tetragonal BaPdSi₂O₆ in I4/mmm; DFT-HSE06; calculated minimum direct band gap 3.55 eV
triclinic NiAuF₆ in P1̄; r²SCAN+U; formation energy -1.51 eV/atom
UTi2O6 in C2/m; DFT-r2SCAN; formation energy -3.46 eV/atom; vs measured: formation enthalpy = -2978 kJ/mol (for the composition U₀.₉₇Ti₂.₀₃O₆, at 298 K, by oxide melt solution calorimetry)
tetragonal YNi₄B₄ in P4₂/n; DFT-r2SCAN; mean atomic volume 10.4 Å³/atom
YMoC2 in Pnma, (102) surface; DFT-r2SCAN; work function Φ 3.26 eV
rhombohedral Cs₂LiAlF₆ in R3̄m; DFT-r2SCAN; mean atomic volume 15.7 Å³/atom
tetragonal Cs₂AgHgF₆ in P4₂/mnm; a test of r²SCAN's magnetic order (no splitting calculated); average altermagnetic splitting ⟨ΔE⟩ from HSE06 0.000 eV
B2 LaAg; DFT-r2SCAN; net magnetization 0.00 μB/atom
monoclinic Lu₂Mn₁₃O₁₆ in C2/m, double counting: following, kelvin: 600; PBEsol+DMFT at 600 K; percentage of magnetic-ion-derived states at the poorer edge of the DMFT gap E_g, reported as 0 if E_g is zero or set by a wide band 0.0 %; average long-lived magnetic moment of the Mn atoms from DMFT 4.8 μB
Tl3BrF2 in Cmcm; HSEsol; calculated minimum direct band gap 3.94 eV; crystallographic density D_x 7.06 g/cm³; decomposition energy ΔE_d (compound minus competing phases) 18 meV/atom
Ti2RuIr2Sn2 in R3m; DFT-PBE; net magnetization 0.00 μB/atom
tetragonal U₃GeN₄ in P4/mmm; DFT-r2SCAN; formation energy -1.41 eV/atom